DFT (PBEsol) run on CaAl2Si2-type BaCd₂As₂ (P3̄m1, trigonal) (remark: without LO-TO splitting) finished: top zone-centre optical mode = 165 1/cm
SevenNet-l3i5 (machine-learned potential) run on hexagonal-diamond Ge, (112̄0) biaxial strain, ε = +2.4% finished: atomic volume = 24.6 Å³ per atom [expt.: unstrained Ge (Fd-3m): volume = 22.63 Å³/atom (298 K, diffraction)]
DFT (PBEsol) run on In₂BP₃ (I4̄m2, tetragonal) finished: Θ_D (elastic) = 362.1 K
PET-MAD-S 1.6 (machine-learned potential) run on B₃AlP₂As₂ (R3m, rhombohedral) finished: Voigt–Reuss–Hill shear modulus = 83.78 GPa, modulus of elasticity (Hill average) = 202.5 GPa, C11 = 217.3 GPa, C12 = 39.51 GPa, C13 = 63.55 GPa, C33 = 292.0 GPa
r2SCAN meta-GGA run on zircon-type LuVO₄ finished: crystal density = 6.248 g/cm^3, mean nearest-neighbor separation = 1.800 Å, unit-cell parameter a = 7.033 Å, c lattice constant = 6.230 Å, mean distance d_avg of the 8 nearest atoms from the Lu site = 2.331 Å [expt.: density = 6.266 g/cm³ (zircon-type, single crystal, 296 K, X-ray density, single-crystal X-ray diffraction), a = 7.024, c = 6.229 Å (single crystal, 296 K, single-crystal XRD)]
r2SCAN meta-GGA run on In₄Al₂PSb₅ (P3m1, trigonal), (0001) biaxial strain, ε = +3% finished: energy relative to the unstrained structure = 17.80 meV per atom, average in-plane stress (σ_xx + σ_yy)/2 (tensile > 0) = 2.862 GPa
SevenNet-l3i5 (machine-learned potential) run on Al2GeS (I-42d), -1.5% biaxial strain in the (110) plane, other dimensions held finished: energy relative to the unstrained structure = 4.677 meV per atom, average in-plane stress (σ_xx + σ_yy)/2 (tensile > 0) = -2.224 GPa
r2SCAN meta-GGA run on In₄NAs₃ (Amm2, orthorhombic), in the In₄NP₃ lattice finished: lowest optical phonon frequency at Γ (imaginary shown as negative) = 25.18 1/cm
r2SCAN meta-GGA run on La₃AuS₆ (P1̄, triclinic), under biaxial strain of -3.6% in the (001) plane, other dimensions fixed finished: lowest optical phonon frequency at Γ (imaginary shown as negative) = 31.21 1/cm
LAK run on KNa₂Sc₃Se₆ (Cm, monoclinic) finished: calculated energy gap = 1.95 eV
DFT (PBEsol) run on beta-TeO₃, uniaxial strain ε = +3% along [0001] finished: atomic volume = 11.7 Å³ per atom [expt.: unstrained TeO3 (R-3c): volume = 11.27 Å³/atom (diffraction)]
Hartree-Fock run on c-BN finished: calculated direct band gap = 19.39 eV [expt.: BN (hexagonal (layered), P63/mmc): smallest direct gap = 6.42 eV (film, 300 K, photocurrent excitation spectroscopy)]